- ordered GaP₀.₅As₀.₅ (P4̄m2, No. 115), keeping the In₂PAs lattice: PET-OMAD-S (machine-learned potential) softest optical mode frequency at q = 0 (negative if unstable) 92.44 cm⁻¹
- cobalt nickel germanide (CoNi₂Ge₆) (I4/mmm, No. 139), keeping the CoNi₂Si₆ lattice: DFT-PBE N(E) within ~0.2 eV of EF 0.252 states/eV per atom
- chromium indium nitride (Cr₃InN) (Pm3̄m, No. 221): MACE-MPA-0 (machine-learned potential) E_f -0.10 eV/atom
- w-boron nitride (P6₃mc, No. 186), +3% [0001] uniaxial strain, lateral dimensions fixed: DFT-PBEsol me* 0.41 m₀
- MnTe (Fm-3m), spins alternating (001) planes: DFT-PBEsol volume per atom 22.2 A^3/atom [experiment: MnTe (P63/mmc): volume = 25.08 Å³/atom (diffraction)]
- TaNbC (P-3m1), -0.75% biaxial strain in the (11-20) plane: PET-OMat-S (machine-learned potential) elastic strain energy 2.233 meV/atom, average in-plane stress (σxx + σyy)/2 (tensile > 0) -3.500 GPa
- HfSn₂S₅Se, 2D sheet, biaxially strained in plane by +1.2%: DFT-PBEsol elastic strain energy 2.798 meV/atom, mean normal membrane stress (tension positive) 1.001 N/m
- strontium titanium manganese oxide (Sr₂TiMnO₆) (Fm3̄m, No. 225): revPBE largest on-site spin moment 2.295 μB